First-principles data

TiSiC2 (space group P3m1) / PET-OMat-S (machine-learned potential) / bulk modulus: 175 GPa
silver(I,III) oxide (space group P4_2/mmc, #131) / SevenNet-l3i5 (machine-learned potential) / bulk modulus: 107 GPa
Mg2Zn2S3Se (space group P3m1, #156), in the Cd2Zn2S3Se lattice / PET-OMat-S (machine-learned potential) / bulk modulus: 43 GPa
indium gallium aluminum oxide (In2GaAlO6) (space group R3, #146) / SevenNet-l3i5 (machine-learned potential) / bulk modulus: 180 GPa
scandium indium gallium oxide (Sc2In3Ga3O12) (space group R3, #146) / MACE-MPA-0 (machine-learned potential) / bulk modulus: 160 GPa
intermetallic NbAg (space group Cmmm, #65) / DFT-PBEsol / bulk modulus: 157 GPa
thallium calcium chloride (space group Pm-3m, #221) / DFT-PBE / bulk modulus: 25 GPa
yttrium hexaboride (space group Pm-3m, #221) / DFT (LDA) / bulk modulus: 187 GPa; vs measured: bulk modulus = 165.9 GPa (cubic CaB6-type, 300 K, synchrotron X-ray diffraction in diamond anvil cell)
WO3 (space group Pm-3m) / DFT-PBEsol / bulk modulus: 250 GPa; vs measured: WO3 (P21/c): bulk modulus = 27 GPa
B2Al4AsPSb4 (space group P3m1, #156) / DFT-PBE / bulk modulus: 66 GPa
tin platinum telluride (SnPtTe4) (space group P-3m1, #164) / rVV10 / bulk modulus: 49 GPa
Ti3TaCo8 (space group R3m) / PET-OMat-S (machine-learned potential) / bulk modulus: 186 GPa
lithium silver chloride (LiAgCl2) (space group P4/mmm, #123) / DFT-PBEsol / bulk modulus: 48 GPa
ordered RbI0.5Br0.5 (space group P4/mmm, #123) / SevenNet-0 (machine-learned potential) / bulk modulus: 13 GPa
ordered CuS0.5Te0.5 (space group Cm, #8) / MACE-MPA-0 (machine-learned potential) (remark: doubtful) / bulk modulus: 59 GPa
intermetallic AuAgPb2 (space group Fm-3m, #225) / DFT-PBEsol / bulk modulus: 68 GPa
GaAl2P2As (space group Cm) / GFN1-xTB (tight binding) / bulk modulus: 68 GPa
potassium vanadium niobium oxide (K2VNbO6) (space group Fm-3m, #225) / MACE-MPA-0 (machine-learned potential) / bulk modulus: 168 GPa
intermetallic Ca4Au2PbBi (space group R-3m, #166) / PET-OMAD-S (machine-learned potential) / bulk modulus: 41 GPa
LiAuB2C2 (space group P-3m1) / MACE-MPA-0 (machine-learned potential) (remark: doubtful: it relaxed to a cell whose proportions differ from the given one's by over 8%) / bulk modulus: 72 GPa
indium gallium aluminum phosphide (InGa2Al3P6) (space group Pm, #6) / PET-OMat-S+D3(BJ) (machine-learned potential) / bulk modulus: 81 GPa
Mg2TiSiO6 (space group R3, #146) / SevenNet-0 (machine-learned potential) / bulk modulus: 168 GPa
L12 LaPd3 / DFT-PBE / bulk modulus: 108 GPa
Sc4Se3S (space group Pm-3m) / DFT-r2SCAN / bulk modulus: 92 GPa
CdZnGe2O6 (space group R3, #146) / MACE-MPA-0 (machine-learned potential) / bulk modulus: 97 GPa
AuCu3-type YIn3 / DFT-PBEsol / bulk modulus: 63 GPa
GaAs (space group P63mc), on the lattice of InAs / DFT (LDA) / bulk modulus: 21 GPa; vs measured: unstrained GaAs (F-43m): bulk modulus = 74.8 GPa
HgCdSTe (space group R3m, #160) / PET-OMat-S (machine-learned potential) / bulk modulus: 38 GPa
rock-salt InN (space group Fm-3m) / DFT-PBE / bulk modulus: 159 GPa; vs measured: bulk modulus = 170 GPa
intermetallic Ce2Pt2CdPb (space group Cm, #8) / MACE-MPA-0 (machine-learned potential) / bulk modulus: 64 GPa
molybdenum rhenium sulfide (Mo3ReS8) (space group Pmm2, #25) / GFN1-xTB (tight binding) (remark: doubtful: it relaxed to a cell whose proportions differ from the given one's by over 8%) / bulk modulus: 52 GPa
BaMnCu2 (space group P4/mmm) / SevenNet-l3i5 (machine-learned potential) / bulk modulus: 44 GPa